AlGaSc2O6 (space group R3) by MS2 -> volume 10.4 A^3/atom
NbPtTe4 (space group C2/m) by PBE+D3(BJ) -> volume 25.8 A^3/atom
Cu3Ni (space group R-3m), under biaxial strain of -0.5% in the (0001) plane by MEAM (force field) -> volume 11.5 A^3/atom
SiO2 (space group I4_1/amd), under 4 GPa pressure by DFT-PBEsol -> volume 8.5 A^3/atom; vs experiment: SiO2 (P3221) at ambient pressure: volume = 12.57 Å³/atom (diffraction)
ZrS2 (space group Pbcn) by DFT-PBE -> volume 22.6 A^3/atom
SnSi3C4 (space group P3m1), +1.5% biaxial strain in the (0001) plane by DFT-PBEsol -> volume 12.0 A^3/atom
Al2RhLi (space group Fm-3m), under biaxial strain of +1% in the (001) plane by DFT-PBEsol -> volume 13.5 A^3/atom; vs experiment: unstrained Al2RhLi (Fm-3m): volume = 13.35 Å³/atom (diffraction)
GeSiN2O (space group Cc) by DFT-PBEsol -> volume 12.9 A^3/atom
SrPbZrTiO6 (space group P4mm), -1.5% uniaxial strain along [001] by MACE-MPA-0 (machine-learned potential) -> volume 13.8 A^3/atom
AgLiClBr (space group P4/mmm), under biaxial strain of +1.2% in the (100) plane by DFT-PBEsol -> volume 20.6 A^3/atom
ordered ZnS0.6Te0.4 (space group I4/mmm) by PET-OMat-S (machine-learned potential) -> volume 20.5 A^3/atom
NbCs2PAs (space group Immm) by DFT-PBE -> volume 38.1 A^3/atom
Zn3O4 (space group Fd-3m) by MACE-MPA-0 (machine-learned potential) -> volume 11.1 A^3/atom
Cd6S3SeTe2 (space group Pmm2) by Stillinger-Weber (force field) -> volume 28.1 A^3/atom
thorutite (Ti2ThO6), uniaxial strain ε = +2% along [001] by SevenNet-l3i5 (machine-learned potential) -> volume 13.3 A^3/atom; vs experiment: unstrained Ti2ThO6 (C2/m): volume = 12.84 Å³/atom (diffraction)
AuIn3 (space group C2/m) by PW91 -> volume 25.5 A^3/atom
GaInAs2 (space group P3m1) by DFT-PBEsol -> volume 25.4 A^3/atom
Sn2Ti2S7Se (space group P3m1) by DFT (LDA) -> volume 20.2 A^3/atom
Hf4ZrCoBi9 (space group P4/n) by DFT-PBE -> volume 25.6 A^3/atom
ordered Ge0.4Si0.6C (space group P3m1), under biaxial strain of +1.5% in the (0001) plane by GFN1-xTB (tight binding) -> volume 12.0 A^3/atom
Cs2LiLaF6 (space group Fm-3m) by DFT-PBEsol -> volume 17.8 A^3/atom
Sn4AuPd6Ag (space group P-3m1), under 1.5 GPa pressure by DFT-r2SCAN -> volume 17.1 A^3/atom
CO2 (space group P42/mnm) by DFT-PBE -> volume 10.3 A^3/atom; vs experiment: CO2 (Pa-3): volume = 14.82 Å³/atom (150 K, diffraction)
Ni2CoIrSi4 (space group Pm) by BLYP -> volume 13.5 A^3/atom